Calculated properties

| Crystal | Space group | System | Functional | Remark | Result | lab value |
|---|---|---|---|---|---|---|
| NpRu2Si2 | I4/mmm | - | HSE | - | DOS near EF (about ±0.2 eV) 0.339 states/eV per atom; spin polarization near the Fermi level 8.11 %; largest local spin magnetic moment μ_spin 3.727 μB | ordered moment 1.5 μB (for Np) |
| Ba2SnTe3 | C2/c | at 3 GPa | HSE | - | theoretical band gap 1.9 eV | - |
| BiAt3 | R-3 | - | r²SCAN+D3(BJ) | - | theoretical lowest direct band-gap energy E_dir 2.193 eV | - |
| Cu2InBS4 | I-4 | - | evGW0@r²SCAN | - | theoretical lowest direct band-gap energy E_dir 1.992 eV | - |
| Ge2Sb2Se5 | P3m1 | - | MACE-MPA-0 (machine-learned potential) | doubtful: it includes the strain energy of another functional's geometry | ΔHf -0.2 eV/atom | - |
| AlNb2Mo | Immm | - | MACE-MPA-0 (machine-learned potential) | - | Hill shear modulus 62.31 GPa; Hill-averaged Young's modulus 166.3 GPa; νH 0.335; longitudinal wave velocity of the polycrystalline aggregate 5.740 km s⁻¹; speed of sound (shear waves, polycrystal) 2.860 km s⁻¹; Debye temperature from elastic wave velocities 372.9 K | - |
| Fe4CoSn2 | R-3m | - | GGA-PBEsol | - | V/N 13 Å3/atom | - |
| SrMgPd2Cd | I-4m2 | - | r²SCAN | - | V/N 22 Å3/atom | - |
| enargite (Cu3AsS4) | - | - | r²SCAN | - | ΔHf -0.3 eV/atom | formation enthalpy -172.2 kJ/mol (powder, 298 K, EMF) |
| CuSn3O4 | P4mm | +2% biaxial strain in the (001) plane, other dimensions held | vdW-DF | - | DOS near EF (about ±0.4 eV) 0.273 states/eV per atom | - |
| MgTl2HfTe4 | P4/nbm | - | GGA-PBEsol | - | electron effective mass 0.29 m₀ | - |
| MgZn4Se4Te | R3m | - | MACE-MPA-0+D3(BJ) (machine-learned potential) | - | ΔHf -0.7 eV/atom | - |
| Ag4SiGeS6 | Cm | at 2 GPa | TPSS | - | orientationally averaged effective hole mass (harmonic average) 0.955 m₀ | - |
| TaRuGe | P-6m2 | - | GGA-PBEsol | - | elastic constant C13 107.0 GPa; elastic constant C33 423.9 GPa; elastic constant C44 69.58 GPa; νH 0.324; longitudinal wave velocity of the polycrystalline aggregate 5.300 km s⁻¹; speed of sound (shear waves, polycrystal) 2.702 km s⁻¹ | - |
| CsCdAs3O6 | R3 | - | HSE06@PBE | - | theoretical band gap 3.8 eV | - |
| MgZn3Hg2Te6 | C2 | - | HSE | - | ΔHf -0.6 eV/atom | - |